At the r2SCAN meta-GGA level, Ru3BeO (P3m1) shows a calculated energy band gap of 0.00 eV.
According to HSE06 hybrid DFT, cesium barium titanium oxide (Cs2Ba17Ti2O20) (P4mm, No. 99) has a calculated energy band gap of 0.00 eV.
At the r2SCAN+rVV10 level, trilithium vanadate (P-43m, No. 215) shows a calculated energy band gap of 4.28 eV. Experiment gives Li3VO4 (Pmn21) an optical gap of 3.87 eV (single crystal, UV-visible transmission edge).
According to HSE06 with spin-orbit coupling, Be4Si3BC3N (P3m1, No. 156) has a calculated energy band gap of 1.04 eV.
At the HSE06 hybrid DFT level, barium tin sulfide (BaSnS3) (Pnma, No. 62) shows a calculated energy band gap of 1.68 eV.
According to HSE06 hybrid DFT, Ba4Sb2O (P4/nmm, No. 129) has a calculated energy band gap of 1.12 eV.
At the HSE06 with spin-orbit coupling level, galenobismutite (PbBi2S4) shows a calculated energy band gap of 1.11 eV.
At the HSE06 hybrid DFT level, mercury gallium oxide (HgGaO2) (C2/m, No. 12) shows a calculated energy band gap of 0.82 eV.